Calculated properties

MgZr2In [Fm-3m, no. 225] by PET-OMAD-S (machine-learned potential) → formation energy from the elements -0.13 eV per atom
NaYIn2Br6 [R3, no. 146], +3.6% shear strain between [0001] and [11-20] by DFT (PBEsol) → static dielectric constant ε0 12.5
Mg2ScCu3 [P4/mmm, no. 123], on the lattice of Mg2ScPd3 by hybrid DFT (HSE06) → min. optical phonon freq. at Γ (imag. as negative) 91.17 cm⁻¹
NiAl4Pb [P4/mmm, no. 123] by hybrid DFT (HSE06) → min. optical phonon freq. at Γ (imag. as negative) 79.94 cm⁻¹
Co2N [Pnnm], +1.6% biaxial strain in the (001) plane by r2SCAN+rVV10 → average volume per atom 9.0 Å³ per atom; vs measured: unstrained Co2N (Pnnm): volume = 9.52 Å³/atom (diffraction)
Sc2AlN3 [P-3m1, no. 164] by HSE06+BSE → n(589 nm) with excitonic effects 3.177
YWN3 [Pm], +2.4% biaxial strain in the (001) plane, other dimensions held by PET-OMat-S (machine-learned potential) → E(ε) − E(0) 14.36 meV per atom, average in-plane stress (tensile positive) 5.764 GPa
TiNbC [R3m, no. 160] by DFT (PBEsol) → average volume per atom 13.3 Å³ per atom
IrCoNi2Si2 [P4mm] by DFT (PBEsol) → formation energy from the elements -0.49 eV per atom
In5As3SO2 [Pmm2, no. 25], +0.8% uniaxial strain along [100] by PET-OMat-S (machine-learned potential) → average volume per atom 27.4 Å³ per atom
Co4GaSn3 [Pmmm, no. 47] by DFT (LDA) → electronic density of states near the Fermi level (within about 0.4 eV) 0.659 states/eV per atom, spin polarization P close to the Fermi level -36.53 %, maximum atom-resolved spin moment 0.771 μ_B
HfSnGe2O8 [C2/m, no. 12] by hybrid DFT (HSE06) → theoretical minimum vertical band gap 3.728 eV
Ti3MgC [Pm-3m, no. 221], on the lattice of Ti3AlC by DFT (LDA) (remark: without LO-TO splitting) → ω_max(Γ) 728 cm⁻¹
2H-WSe2 [P63/mmc] by PET-OMAD-S+D3(BJ) (machine-learned potential) → average volume per atom 18.8 Å³ per atom; vs measured: volume = 20.15 Å³/atom (diffraction)
zinc-blende GaN [F-43m, no. 216], at 8 GPa by DFT (PBEsol) → average κL at 300 K 252.4 W m⁻¹ K⁻¹, directionally averaged lattice thermal conductivity at 300 K without isotope scattering 338.4 W m⁻¹ K⁻¹; vs measured: GaN (P63mc) at ambient pressure: thermal conductivity = 2 W/(cm K), or 200 W/(m K) (300 K)
HgIn2TeSe3 [Cm, no. 8] by HSE12 → average electron effective mass 0.13 m_e
BaSrCuO2Se [I4/mmm] by DFT (LDA) → electronic density of states near the Fermi level (within about 0.4 eV) 0.344 states/eV per atom
Be2Si2P3Sb [C2] by DFT (PBEsol) → bulk modulus K 87 GPa
HgZn3Se4 [P-43m] by DFT (PBEsol) → min. optical phonon freq. at Γ (imag. as negative) 37.01 cm⁻¹
In3GaP3As [Cm, no. 8] by DFT (PBEsol) → min. optical phonon freq. at Γ (imag. as negative) 46.91 cm⁻¹
HgIn4As4S [R3m, no. 160] by hybrid DFT (HSE06) → theoretical band-gap energy 0.32 eV
CdHfZn [I4mm, no. 107] by PET-OMat-S (machine-learned potential) → bulk modulus K 86 GPa
TiRh2 [Cmmm], +0.5% biaxial strain in the (001) plane by BEEF-vdW → average volume per atom 14.7 Å³ per atom
PdTa2S4Se2 [C2/m, no. 12] by rVV10 → formation energy from the elements -0.85 eV per atom